Simulation summary

- lead scandium niobate in R-3: DFT (LDA) (remark: doubtful: it includes the strain energy of another functional's geometry) formation energy per atom -2.63 eV atom⁻¹
- MgCu2In in P4/mmm: DFT-r2SCAN formation energy per atom -0.05 eV atom⁻¹
- Sc2Co5NiB4 in Cmmm: DFT-HSE06 V/N 10.0 Å^3/atom
- Co2PtPdSi2 in P4mm, [110] axis strained uniaxially by +2.25%: DFT-HSE06 near-Fermi-level density of states (DOS, window half-width ≈ 0.2 eV) 0.355 states/eV per atom, strain energy per atom 5.069 meV atom⁻¹, stress along the uniaxial loading direction (positive for tension) 5.737 GPa
- VPd2 in Immm, [001] axis strained uniaxially by -2.4%: DFT-HSE06 V/N 13.9 Å^3/atom; vs experiment: unstrained VPd2 (Immm): volume 14.18 Å³/atom (diffraction)
- ZrSSe in P63mc: HSE06+D3(BJ) frequency of the lowest Γ-point optical mode (negative values denote imaginary frequencies) 27.47 cm^-1
- La2Cu in P-3m1: DFT-PBEsol (remark: doubtful) avg. Fermi velocity vF 3.689 10⁵ m/s, direction-averaged ωp 4.116 eV, basal-plane Drude plasma energy ħω_p 3.817 eV, bulk resistivity × MFP, directional mean 14.32 10⁻¹⁶ Ω m², basal-plane ρλ 16.55 10⁻¹⁶ Ω m²
- dolomite CaMgC2O6, [0001] axis strained uniaxially by +1.5%: DFT (LDA) V/N 10.3 Å^3/atom; vs experiment: unstrained CaMgC2O6 (R-3): volume 10.69 Å³/atom (diffraction)
- MnPd8 in I4/mmm: DFT-r2SCAN near-Fermi-level density of states (DOS, window half-width ≈ 0.2 eV) 0.875 states/eV per atom, DOS spin polarization near EF -28.38 %, largest single-site spin moment (m_max) 4.263 Bohr magnetons
- Mg6HfZr2In3 in C2/m: SevenNet-0 (machine-learned potential) Hill shear modulus 18.83 GPa, VRH Young's modulus 51.65 GPa, highest zone-center phonon frequency of the computed cell 230.8 cm^-1, Mg2HfIn–Mg2ZrIn mixing energy (P4/mmm endmembers as reference) 0.074 meV atom⁻¹, Poisson's ratio (Hill) 0.372, polycrystalline longitudinal sound velocity 4.120 km s⁻¹
- aluminium arsenate in P2/c: DFT-PBEsol electron effective mass m* 0.35 m₀
- ordered Cd0.25Zn0.75O in P-4m2, [001] axis strained uniaxially by -0.5%: DFT-HSE06 V/N 12.9 Å^3/atom
- alpha-PbO2-type germanium oxide: rigid-ion Morse (force field) V/N 9.3 Å^3/atom; vs experiment: GeO2 (P42/mnm): volume 9.26 Å³/atom (diffraction)
- LaScF6 in Fm-3m: SevenNet-l3i5 (machine-learned potential) frequency of the lowest Γ-point optical mode (negative values denote imaginary frequencies) -52.73 cm^-1
- ordered Mg0.25Zn0.75Se0.5Te0.5 in P3m1, at 4 gigapascals: DFT-HSE06 computed minimum direct band gap 1.863 eV
- RbGaBr3 in C2/m: DFT-HSE06 computed band-gap energy 4.10 eV
- double perovskite Ba2ScTaO6 in Fm-3m: DFT-PBEsol Hill shear modulus 100.3 GPa, VRH Young's modulus 249.8 GPa, C11 308.1 GPa, C12 90.38 GPa, C44 95.06 GPa
- MgHfPtZn in F-43m, at 10 gigapascals: SevenNet-l3i5 (machine-learned potential) (remark: without LO-TO splitting) ω_max(Γ) 312 cm^-1
- Cd2SSe in R3m: PET-MAD-S 1.6 (machine-learned potential) Tr(κL)/3 at 300 K 8.281 W m-1 K-1, κL (⊥ c, 300 K) 7.862 W m-1 K-1, c-axis κ_lat at 300 K 9.120 W m-1 K-1, average κL at 300 K (isotopically pure) 8.500 W m-1 K-1
- ordered LaCoSn0.5Si0.5 in P4mm: r²SCAN+rVV10 V/N 22.1 Å^3/atom
- ordered In0.75Ga0.25As0.25Sb0.75 in R3m: DFT (LDA) V/N 30.7 Å^3/atom
- In3Ga2AlP6 in P-4m2: TPSS (remark: doubtful: it includes the strain energy of another functional's geometry) formation energy per atom -0.32 eV atom⁻¹
- Al2Se5 in I4/m, under biaxial strain of +0.5% in the (001) plane: PBEsol+D3(BJ)-ATM frequency of the lowest Γ-point optical mode (negative values denote imaginary frequencies) 100.0 cm^-1, mean electronic dielectric constant ε∞ 11.10, mean long-wavelength refractive index 3.332, Δn (ne − no) -0.882
- TiNiSi4 in R-3m: PET-OMAD-S (machine-learned potential) (remark: without LO-TO splitting) ω_max(Γ) 410 cm^-1
- ZrAgPdAu in Pmmm: DFT-HSE06 frequency of the lowest Γ-point optical mode (negative values denote imaginary frequencies) -53.55 cm^-1
- FrLuSe2 in R-3m, under biaxial strain of +0.8% in the (10-10) plane: DFT-r2SCAN strain energy per atom 1.068 meV atom⁻¹, average in-plane stress (tensile positive) 0.661 GPa
- Sc6Al2CN in Fm-3m, [111] axis strained uniaxially by -1.2%: DFT-HSE06 near-Fermi-level density of states (DOS, window half-width ≈ 0.2 eV) 0.258 states/eV per atom
- CaSnP2O8 in C2/m: DFT-r2SCAN electron effective mass m* 0.66 m₀
- MgScPtCu in F-43m: DFT-HSE06 formation energy per atom -0.76 eV atom⁻¹
- LaCu2Al3 in P6/mmm: r²SCAN+rVV10 formation energy per atom -0.48 eV atom⁻¹
- BaCaMgTe3 in Cmcm, (100) plane strained biaxially by +3%, remaining dimensions unchanged: DFT-PBEsol frequency of the lowest Γ-point optical mode (negative values denote imaginary frequencies) 23.73 cm^-1, mean electronic dielectric constant ε∞ 6.496, mean long-wavelength refractive index 2.549
- Y2AgCu3 in P4mm: DFT-HSE06 near-Fermi-level density of states (DOS, window half-width ≈ 0.2 eV) 0.273 states/eV per atom